1. cubic PdYLiSi (F-43m): AM05 atomic volume 16.3 Å³/atom
2. trigonal Nb₅Ta₄ (P-3m1): PBEsol atomic volume 17.6 Å³/atom
3. hexagonal Cu₂Pt₃Ba (P6/mmm): HSE12s+SOC atomic volume 18.1 Å³/atom
4. monoclinic SrBa₃Ge₂S₈ (Pm): r²SCAN E_form -1.72 eV per atom
5. monoclinic C₂HgN₂S₂ (C2/m), external pressure of 0.5 GPa: rVV10 minimum optical phonon frequency ω_min at the Γ point (imaginary modes negative) 34.84 1/cm
6. rhombohedral ordered In₁.₅Ga₀.₅Te₃ (R3): r2SCAN+D3(BJ)-ATM atomic volume 31.1 Å³/atom
7. monoclinic MoSTe (Cm), -1.5% uniaxial deformation along [010]: r2SCAN+D3(BJ) unit cell dimension a 13.93 angstrom, length of lattice vector b 3.300 angstrom, unit-cell edge length c 10.08 angstrom, D_calc 6.487 g/cm³, nearest-neighbor distance averaged over all atoms 2.501 angstrom, min. Mo–1NN distance 2.390 angstrom
8. triclinic K₂Sb₂STe₂Se (P1): HSE06 atomic volume 37.5 Å³/atom
9. NaBrCl2 (R-3m): LDA (VWN) directional harmonic mean hole mass ⟨1/m_h*⟩⁻¹ 1.530 m_e
10. tetragonal Al₂BP₃ (I-4m2), +2.25% shear deformation between [110] and [001]: r²SCAN calculated min. direct gap 1.337 eV
11. paraelectric Al₂BaO₄: r2SCAN+D3(BJ) orientationally averaged electronic relative permittivity ε_r,∞ 2.866, n_avg (long-wavelength limit, mean over directions) 1.693, Δn (n_e − n_o) 0.010; vs experiment: Al2BaO4 (P63): refractive index 1.683 (at 589 nm)
12. cubic PtIrBa₂O₆ (Fm-3m): HSE06 (remark: not the ground state) calculated electronic band gap 0.00 eV
13. Hf2PdAg (Fm-3m): PBEsol calculated electronic band gap 0.00 eV
14. orthorhombic BiAuCsRb (Ama2): LDA calculated electronic band gap 0.99 eV
15. orthorhombic ZnHgCd₂S₄ (Amm2): PBEsol (remark: doubtful) static relative permittivity 12.1
16. YScSb (P4/nmm): mBEEF D(E) averaged from about 0.2 eV below to about 0.2 eV above E_F 0.809 states/eV per atom
17. tetragonal AuCs₅I₄ (I4/mmm): HSE06 calculated min. direct gap 3.393 eV
18. D019 Zr₃Al: PBEsol phonon contribution to the basal-plane electrical resistivity at 300 K 72.91 μΩ·cm, c-axis ρ_e-ph at 300 K 36.34 μΩ·cm, electron-phonon coupling strength λ 0.521, average distance an electron travels between collisions at 300 K 6.956 nm; vs experiment: Zr3Al (Pm-3m): resistivity 93 μΩ cm (293 K)
19. cubic Zr₃HfN (Pm-3m): rSCAN D(E) averaged from about 0.2 eV below to about 0.2 eV above E_F 0.832 states/eV per atom
20. hexagonal BiTiTe₂ (P-6m2): rSCAN total magnetic moment per atom 0.20 μB per atom
21. wolframite-type MoNiO₄ (P2/c), +1.2% uniaxial deformation along [100]: r²SCAN (remark: not the ground state) largest local magnetic moment (spin contribution) 1.653 Bohr magnetons, energy difference ΔE with respect to the unstrained lattice 0.760 meV/atom, σ_uniaxial (tensile > 0) 1.946 GPa; vs experiment: unstrained MoNiO4 (C2/m): ordered moment 1.45 μB (for Ni, 1.5 K, neutron powder diffraction)
22. Pb2HfZrO6 (Imm2): RS-DDH+SOC calculated min. direct gap 3.260 eV
23. cubic InOs₂Ta (Fm-3m): HSE06 bulk modulus K 277 GPa
24. NbGa (Cmmm): MS-B86bl calculated electronic band gap 0.00 eV
25. A15 AlMo₃ (Pm-3n): PBEsol+DMFT largest lasting magnetic moment of any d shell in the paramagnetic regime 0.000 Bohr magnetons, largest instantaneous d-shell magnetic moment 1.754 Bohr magnetons, quasiparticle mass renormalization 1.103
26. tetragonal CuHf₂ (P4/mmm): PBEsol D_calc 12.93 g/cm³, nearest-neighbor distance averaged over all atoms 2.829 angstrom, unit cell dimension a 3.133 angstrom, unit-cell edge length c 11.01 angstrom, average Cu-site bond length (8 nearest neighbors) 2.784 angstrom
27. KAgO2 (C2/c), +0.5% biaxial strain in the (001) plane: r2SCAN+D4 (remark: without LO-TO splitting) highest Γ-point phonon frequency 598 1/cm
28. tetragonal CuTi₄ (I4/m): r²SCAN (remark: without LO-TO splitting) highest Γ-point phonon frequency 247 1/cm
29. BaZnGa (P-6m2): HSE06 E_form -0.31 eV per atom
30. B2 CuPd: PBEsol average Fermi velocity 2.927 10⁵ m/s, Voigt–Reuss–Hill shear modulus 53.14 GPa, Young's modulus (Voigt–Reuss–Hill average) 145.6 GPa, elastic stiffness constant C11 210.3 GPa, elastic stiffness constant C12 174.8 GPa, elastic stiffness constant C44 106.3 GPa
31. pseudowollastonite-type SrSiO₃, (100) in-plane biaxial strain of -0.8%: r²SCAN (remark: without LO-TO splitting) highest Γ-point phonon frequency 1156 1/cm
32. rhombohedral NbLaMg₂O₆ (R3): HSE06 calculated electronic band gap 5.19 eV